Simulation summary

compound & symmetry & case & method & remark & result & experiment \\
\hline
Cu2HgTiS4 & I-42m & - & r²SCAN & - & density 5.185 g/cm³; mean distance to the nearest neighbour 2.329 Å; lattice constant a 5.491 Å; lattice constant c 10.70 Å; mean distance from the Ti site to its 4 nearest neighbours 2.294 Å & - \\
TlCs$_2$Cl$_3$ & Immm & - & r2SCAN+SOC & - & volume 39.4 Å³ per atom & - \\
ordered MgS$_{0.2}$Se$_{0.8}$ & Immm & - & MACE-MPA-0 (machine-learned potential) & - & energy of formation -1.27 eV per atom & - \\
ordered Zr$_{0.25}$Ti$_{0.25}$Hf$_{0.5}$O$_2$ & Immm & - & GGA-PBEsol & - & computed smallest direct gap 2.670 eV & - \\
GaCaSr$_2$N$_3$ & P4/mmm & +3.6% shear strain between [110] and [001] & PET-OMat-S (machine-learned potential) & without LO-TO splitting & top optical phonon 769 cm⁻¹ & - \\
HfSiO4 & I41/amd & +2% biaxial strain in the (110) plane & GGA-PBEsol & - & lowest optical phonon at the zone centre (negative if imaginary) 141.6 cm⁻¹ & - \\
Zr2Zn3Si & Pmm2 & - & GGA-PBEsol & - & density of states within about 0.2 eV of the Fermi level 0.424 states/eV per atom & - \\
Ru$_2$SrAs$_2$ & I4/mmm & - & GGA-PBEsol & - & volume 19.0 Å³ per atom & - \\
AlOsMn & P4/nmm & - & r²SCAN & - & bulk modulus 259 GPa & - \\
TlLi$_3$ & Fm$\bar{3}$m & +0.5% biaxial strain in the (111) plane & PET-OMAD-S (machine-learned potential) & - & volume 18.0 Å³ per atom & unstrained TlLi3 (Fm-3m): volume = 18.55 Å³/atom (diffraction) \\
TiAg$_2$BaF$_8$ & P2/m & - & GGA-PBEsol & - & elastic Debye temperature 202.6 K & - \\
Mg5PdIn & P4/mmm & - & PET-MAD-S 1.6 (machine-learned potential) & without LO-TO splitting & top optical phonon 266 cm⁻¹ & - \\
BeHg$_4$S$_4$Se & R3m & - & r²SCAN & doubtful: the gap is so narrow that the bands may be inverted & mean electron mass 0.04 electron masses & - \\
VSSe & P3m1 & - & HSE06+D3(BJ) & - & largest spin moment on one atom 1.119 μB & - \\
InIr$_2$Hf & P4/mmm & - & r²SCAN & - & density 16.63 g/cm³; mean distance to the nearest neighbour 2.821 Å; lattice constant a 4.315 Å; lattice constant c 3.635 Å; mean distance from the Hf site to its 12 nearest neighbours 2.898 Å & - \\
PtCaSi & P4/nmm & - & GGA-PBEsol & - & density of states within about 0.2 eV of the Fermi level 0.572 states/eV per atom; Drude plasma energy (mean over directions) 4.400 eV; Drude plasma energy (in the basal plane) 5.010 eV; Drude plasma energy (along c) 2.807 eV; resistivity times mean free path, ρλ (mean over directions) 13.64 10⁻¹⁶ Ω m²; resistivity times mean free path, ρλ (in the basal plane) 10.35 10⁻¹⁶ Ω m² & - \\